First-principles data

Formula & Space group & System & Theory & Atomic volume [Å³ per atom] & experiment \\
\hline
C5H6O2 & P21/c & - & BEEF-vdW & 9.8 & volume 9.14 Å³/atom (163 K, diffraction) \\
Ag2 Ge1 Ni1 Se4 & Pmn2$_1$ & - & DFT (PBEsol) & 22.9 & - \\
Co3 Mo1 Nb2 & R$\bar{3}$m & - & r2SCAN+rVV10 & 13.5 & - \\
CsCl-type SrO & - & under 5 GPa & MACE-MPA-0+D3(BJ) (machine-learned potential) & 14.5 & SrO (Fm-3m) at ambient pressure: volume 14.99 Å³/atom (diffraction) \\
YSc3Sb3Te & Immm & Immm order with 50% unlike pairs & DFT (r2SCAN) & 26.8 & - \\
Mg2 Sn1 Y3 & P$\bar{3}$m1 & (0001)-plane biaxial strain: +1.2% & DFT (PBEsol) & 26.3 & - \\
Cl6 Cs1 Nb1 & F$\bar{4}$3m & - & DFT (PBEsol) & 33.6 & - \\
Sr2VNbO6 & C2/m & spins alternating (010) planes & DFT (PBEsol) & 12.0 & - \\
P2 Ru2 Sc1 & I4/mmm & - & PET-MAD-S 1.6 (machine-learned potential) & 14.6 & - \\
Hf3ZrNi4Ga2Sb2 & C2 & - & DFT (r2SCAN) & 17.7 & - \\
Be1 Cd3 S4 & P$\bar{4}$3m & - & DFT (PBEsol) & 21.6 & - \\
Ge1 N8 Si4 Sn1 & Pm & uniaxially strained by -1% along [100] & DFT (r2SCAN) & 11.6 & - \\